BaHLuO₂ (space group P3₂21, no. 154) | r2SCAN shifted to the HSE06 gap | long-wavelength refractive index 1.98 | ε_∞ 3.92 | optical constant n at 589 nm 2.02 | long-wavelength Δn 0.045 | birefringence at 589 nm 0.051 | constringence 33
SrI2·6H2O (space group P321) | r2SCAN+rVV10 shifted to the HSE06 gap | long-wavelength refractive index 1.68 | ε_∞ 2.82 | optical constant n at 589 nm 1.71 | long-wavelength Δn 0.052 | birefringence at 589 nm 0.053 | constringence 33 [measured: refractive index 1.649 (powder, at 589 nm, in the basal plane, grain immersion in white light)]
Ba₃Ca₂SrTe₆ (space group C2/m, no. 12) | r2SCAN+rVV10 shifted to the HSE06 gap | long-wavelength refractive index 2.38 | ε_∞ 5.65 | optical constant n at 589 nm 2.58 | long-wavelength Δn 0.013 | birefringence at 589 nm 0.024 | E_onset (direct absorption, α = 1/μm) 2.87 eV
Ca2MgMoO6 (space group C2/m) | r2SCAN shifted to the HSE06 gap | long-wavelength refractive index 2.17 | ε_∞ 4.72 | optical constant n at 589 nm 2.27 | long-wavelength Δn 0.028 | birefringence at 589 nm 0.033 | constringence 16
BBaCuS₃ (space group C2/m, no. 12) | r2SCAN shifted to the HSE06 gap | long-wavelength refractive index 2.32 | ε_∞ 5.38 | optical constant n at 589 nm 2.71 | long-wavelength Δn 0.302 | birefringence at 589 nm 1.032 | E_onset (direct absorption, α = 1/μm) 2.12 eV
Tl2CaNpS4 (space group P2/m) | r2SCAN+rVV10 shifted to the HSE06 gap | long-wavelength refractive index 2.56 | ε_∞ 6.57 | optical constant n at 589 nm 2.83 | long-wavelength Δn 0.141 | birefringence at 589 nm 0.184 | E_onset (direct absorption, α = 1/μm) 2.21 eV
K₃Se₆Tm₂Y (space group C2/m, no. 12) | r2SCAN+rVV10 shifted to the HSE06 gap | long-wavelength refractive index 2.27 | ε_∞ 5.13 | optical constant n at 589 nm 2.40 | long-wavelength Δn 0.115 | birefringence at 589 nm 0.157 | constringence 12
Br₃Na₇O₂ (space group I4/mmm, no. 139) | r2SCAN shifted to the HSE06 gap | long-wavelength refractive index 1.67 | ε_∞ 2.78 | optical constant n at 589 nm 1.71 | long-wavelength Δn 0.001 | birefringence at 589 nm 0.000 | constringence 23
Mg₈SiSn₃ (space group Pm3̄m, no. 221) | r2SCAN shifted to the HSE06 gap + SOC | long-wavelength refractive index 3.89 | ε_∞ 15.1 | optical constant n at 589 nm 5.66 | E_onset (direct absorption, α = 1/μm) 1.69 eV | theoretical E_onset − E_g 1.48 eV | E_onset (direct absorption, α = 10/μm) 2.17 eV
CeK₂MgSe₄ (space group P2/m, no. 10) | r2SCAN+rVV10 shifted to the HSE06 gap | long-wavelength refractive index 2.34 | ε_∞ 5.48 | optical constant n at 589 nm 2.66 | long-wavelength Δn 0.255 | birefringence at 589 nm 0.476 | E_onset (direct absorption, α = 1/μm) 2.29 eV
BiFeO₆RaSr (space group F4̄3m, no. 216) | r2SCAN+U shifted to the HSE06 gap | long-wavelength refractive index 2.38 | ε_∞ 5.67 | optical constant n at 589 nm 2.76 | E_onset (direct absorption, α = 1/μm) 2.13 eV | theoretical E_onset − E_g 0.98 eV | E_onset (direct absorption, α = 10/μm) 2.55 eV
Na3TiV3O8 (space group C2/m) | r2SCAN+U shifted to the HSE06 gap | long-wavelength refractive index 2.01 | ε_∞ 4.04 | optical constant n at 589 nm 2.10 | long-wavelength Δn 0.335 | birefringence at 589 nm 0.456 | E_onset (direct absorption, α = 1/μm) 2.87 eV
C₃H₆IN₃S₂ (space group C2/c, no. 15) | r2SCAN+rVV10 shifted to the HSE06 gap | long-wavelength refractive index 1.94 | ε_∞ 3.74 | optical constant n at 589 nm 2.01 | long-wavelength Δn 0.369 | birefringence at 589 nm 0.425 | constringence 17
AgGaPoSe (space group I2₁2₁2₁, no. 24) | r2SCAN+rVV10 shifted to the HSE06 gap | long-wavelength refractive index 3.21 | ε_∞ 10.3 | optical constant n at 589 nm 3.92 | long-wavelength Δn 0.033 | birefringence at 589 nm 0.159 | E_onset (direct absorption, α = 1/μm) 0.76 eV
NiO₁₂P₄Zn (space group C2/c, no. 15) | r2SCAN+U shifted to the HSE06 gap | long-wavelength refractive index 1.64 | ε_∞ 2.68 | optical constant n at 589 nm 1.65 | long-wavelength Δn 0.024 | birefringence at 589 nm 0.025 | constringence 76
C₁₀H₁₈CaO₅ (space group P1̄, no. 2) | r2SCAN+rVV10 shifted to the HSE06 gap | long-wavelength refractive index 1.58 | ε_∞ 2.48 | optical constant n at 589 nm 1.59 | long-wavelength Δn 0.046 | birefringence at 589 nm 0.048 | constringence 66
trigonal ErK₃O₈V₂ | r2SCAN shifted to the HSE06 gap | long-wavelength refractive index 1.83 | ε_∞ 3.33 | optical constant n at 589 nm 1.86 | long-wavelength Δn 0.072 | birefringence at 589 nm 0.076 | constringence 29
Ca₂NiO₆Rh (space group C2/m, no. 12) | r2SCAN+U shifted to the HSE06 gap | long-wavelength refractive index 3.36 | ε_∞ 11.3 | optical constant n at 589 nm 2.87 | long-wavelength Δn 0.179 | birefringence at 589 nm 0.598 | E_onset (direct absorption, α = 1/μm) 1.01 eV
Li₃P₁₁ (space group Cm, no. 8) | r2SCAN shifted to the HSE06 gap | long-wavelength refractive index 2.72 | ε_∞ 7.40 | optical constant n at 589 nm 3.03 | long-wavelength Δn 0.135 | birefringence at 589 nm 0.294 | E_onset (direct absorption, α = 1/μm) 2.25 eV
Na₂S₃Si (space group P2₁/c, no. 14) | r2SCAN shifted to the HSE06 gap | long-wavelength refractive index 1.99 | ε_∞ 3.96 | optical constant n at 589 nm 2.05 | long-wavelength Δn 0.029 | birefringence at 589 nm 0.030 | constringence 23
RbSH (space group R3m) | r2SCAN+rVV10 shifted to the HSE06 gap | long-wavelength refractive index 1.69 | ε_∞ 2.85 | optical constant n at 589 nm 1.72 | long-wavelength Δn 0.001 | birefringence at 589 nm 0.010 | constringence 27
Tl2Sc2PaSe6 (space group C2/m) | r2SCAN+rVV10 shifted to the HSE06 gap | long-wavelength refractive index 2.55 | ε_∞ 6.48 | optical constant n at 589 nm 2.67 | long-wavelength Δn 0.040 | birefringence at 589 nm 0.149 | E_onset (direct absorption, α = 1/μm) 1.96 eV
As₂CeLaO₈ (space group I4̄m2, no. 119) | r2SCAN+U shifted to the HSE06 gap | long-wavelength refractive index 1.78 | ε_∞ 3.16 | optical constant n at 589 nm 1.80 | long-wavelength Δn 0.072 | birefringence at 589 nm 0.074 | constringence 57
F₄PdRb₂ (space group P4/mmm, no. 123) | r2SCAN shifted to the HSE06 gap | long-wavelength refractive index 1.51 | ε_∞ 2.28 | optical constant n at 589 nm 1.52 | long-wavelength Δn 0.030 | birefringence at 589 nm 0.031 | constringence 51
Cl₆NaPuSn (space group P3̄1c, no. 163) | r2SCAN+rVV10 shifted to the HSE06 gap | long-wavelength refractive index 1.81 | ε_∞ 3.28 | optical constant n at 589 nm 1.85 | long-wavelength Δn 0.026 | birefringence at 589 nm 0.027 | constringence 30
Ca5Ga2As6 (space group Pbam) | r2SCAN shifted to the HSE06 gap | long-wavelength refractive index 3.19 | ε_∞ 10.2 | optical constant n at 589 nm 3.63 | long-wavelength Δn 0.280 | birefringence at 589 nm 0.182 | E_onset (direct absorption, α = 1/μm) 1.32 eV
Cs2PdPt3O6 (space group R-3m) | r2SCAN shifted to the HSE06 gap | long-wavelength refractive index 2.52 | ε_∞ 6.36 | optical constant n at 589 nm 1.80 | long-wavelength Δn 0.645 | birefringence at 589 nm 0.338 | E_onset (direct absorption, α = 1/μm) 1.46 eV
C₁₄H₈Cl₂N₂O₂ (space group P2₁/c, no. 14) | r2SCAN+rVV10 shifted to the HSE06 gap | long-wavelength refractive index 1.90 | ε_∞ 3.61 | optical constant n at 589 nm 1.99 | long-wavelength Δn 0.481 | birefringence at 589 nm 0.589 | constringence 12
RbTlCdO2 (space group C2/m) | r2SCAN+rVV10 shifted to the HSE06 gap | long-wavelength refractive index 2.12 | ε_∞ 4.51 | optical constant n at 589 nm 2.31 | long-wavelength Δn 0.100 | birefringence at 589 nm 0.231 | E_onset (direct absorption, α = 1/μm) 2.35 eV
CsRb2Ca2Br7 (space group I4/mmm) | r2SCAN+rVV10 shifted to the HSE06 gap | long-wavelength refractive index 1.69 | ε_∞ 2.85 | optical constant n at 589 nm 1.72 | long-wavelength Δn 0.004 | birefringence at 589 nm 0.004 | constringence 35
BF₃ (space group P2₁/c, no. 14) | r2SCAN+rVV10 shifted to the HSE06 gap | long-wavelength refractive index 1.32 | ε_∞ 1.74 | optical constant n at 589 nm 1.32 | long-wavelength Δn 0.028 | birefringence at 589 nm 0.028 | constringence 140
CsO₄OsTl (space group I4̄, no. 82) | r2SCAN+rVV10 shifted to the HSE06 gap | long-wavelength refractive index 1.95 | ε_∞ 3.79 | optical constant n at 589 nm 2.06 | long-wavelength Δn 0.190 | birefringence at 589 nm 0.215 | E_onset (direct absorption, α = 1/μm) 2.58 eV